| formula | space group | system | method | volume [Å³ per atom] | measured |
|---|---|---|---|---|---|
| Nb2AlC MAX phase | - | - | PET-OMat-S (machine-learned potential) | 14.8 | - |
| ReMoO5 | Cc | at a pressure of 4 GPa | DFT-PBE | 11.5 | - |
| aluminum tantalate | P-4m2 | - | DFT (LDA) | 9.5 | AlTaO4 (C2/m): volume = 11.73 Å³/atom (diffraction) |
| Sr2ZrSnO6 | Amm2 | - | SevenNet-l3i5+D3(BJ) (machine-learned potential) | 14.1 | - |
| ScZrGa2 | Pmmm | +1% biaxial strain in the (001) plane | DFT-PBEsol | 18.2 | - |
| ordered Sn0.5Ge0.5Te | Cm | (100) plane strained biaxially by -1% | PET-OMAD-S (machine-learned potential) | 28.2 | - |
| Ti2ZrN3 | I4/mmm | - | revTPSS | 10.5 | - |
| W7Mo | P-4m2 | +1.5% uniaxial strain along [110] | DFT-PBEsol | 16.0 | - |
| ZrTaNb2N4 | R-3m | - | DFT-PBEsol | 10.8 | - |
| CoMn3B2 | Fmm2 | - | MACE-MPA-0 (machine-learned potential) | 8.6 | - |
| W3MoS5Se3 | Pm | at a pressure of 2 GPa | GFN1-xTB (tight binding) | 17.2 | - |
| Y2InGa3N6 | P31m | -2% biaxial strain in the (0001) plane | PET-MAD-S 1.6 (machine-learned potential) | 14.0 | - |